At the SevenNet-l3i5 (machine-learned potential) level, Tl4O5Te (I4/m) shows an energy of formation of -0.85 eV/atom. According to r²SCAN+D3(BJ), Sc6S2Se2Te5 (C2/m) has a volume of 27.1 Å³/atom. According to DFT (r2SCAN), Mg3Pb4S7 (R-3m) (at 6 GPa) has a lattice constant a of 3.838 Å, a lattice constant c of 68.78 Å, a density of 6.392 g/cm³, a mean distance to the nearest neighbour of 2.734 Å, a shortest distance from S to its first shell of neighbours of 2.592 Å and a longest distance from S to its first shell of neighbours of 2.898 Å. According to DFT (r2SCAN), Ca3GeO (Imma) has a volume of 20.9 Å³/atom. Experiment gives Ca3GeO (Pm-3m) a volume of 21.14 Å³/atom (diffraction). At the DFT (PBEsol) level, ilmenite-type MgGeO3 (R-3) (-1.5% uniaxial strain along [1-100]) (remark: doubtful) shows a hole mass (harmonic mean over directions) of 1.592 m_e. According to PET-OMAD-S (machine-learned potential), ordered Cd0.25Hg0.75Te (Pmn21) (biaxially strained by -1.5% in the (001) plane) has an energy relative to the unstrained cell of 3.395 meV/atom and a mean in-plane stress, positive in tension of -1.110 GPa. At the DFT (PBEsol) level, AuCuCs4As2 (C2/m) shows a mean electron mass of 0.38 m_e. According to DFT (PBEsol), Cs2N3I (P4/mbm) has a shear modulus (Hill average) of 8.43 GPa, a Young's modulus (Hill average) of 21.30 GPa, an elastic constant C11 of 27.02 GPa, an elastic constant C12 of 10.43 GPa and an elastic constant C13 of 9.09 GPa. At the DFT (r2SCAN) level, CoYGe (P63/mmc) (remark: doubtful: it relaxed to a cell whose proportions differ from the given one's by over 8%) shows a volume of 18.2 Å³/atom. According to DFT (PBEsol), VNbZrN3 (Imm2) (biaxially strained by -1.6% in the (001) plane) has a density of states within about 0.2 eV of the Fermi level of 0.515 states/eV per atom, a spin polarisation near the Fermi level of 6.05 %, a largest spin moment on one atom of 0.218 μB, an energy relative to the unstrained cell of 7.709 meV/atom and a mean in-plane stress, positive in tension of -7.909 GPa. At the r²SCAN+rVV10 level, SnGeTe3 (P21/c) shows an energy of formation of -0.11 eV/atom. According to r²SCAN+rVV10, C4H20Cl6Ir2O6 (P-1) (at p = 4 GPa) has a theoretical smallest direct gap of 2.524 eV.